| compound | symmetry | system | theory | mean atomic volume [Å3/atom] | experiment |
|---|---|---|---|---|---|
| tin diselenide | Fd$\bar{3}$m | - | MACE-MPA-0 (machine-learned potential) | 28 | SnSe2 (P-3m1): volume 25.64 Å³/atom (diffraction) |
| LaZrGa$_2$Pb$_2$ | Amm2 | - | GGA-PBE | 26 | - |
| TiRuC | P-62m | - | GGA-PBE | 11 | - |
| Ba2HfZrN4 | P4mm | - | MACE-MPA-0 (machine-learned potential) | 19 | - |
| LuGaO$_3$ | C2/m | - | GGA-PBE | 12 | - |
| GeSi$_5$ | C2/m | +2.4% isotropic strain within the (100) plane | PET-OMat-S (machine-learned potential) | 22 | - |
| Sr$_2$FeO$_3$Cl | P4/nmm | NSP calculation | GGA-PBEsol | 15 | Sr2FeO3Cl (P4/nmm): volume 15.72 Å³/atom (diffraction) |
| TaMoN | I$\bar{4}$m2 | - | PET-OMAD-S (machine-learned potential) | 12 | TaMoN (P4/nmm): volume 12.34 Å³/atom (diffraction) |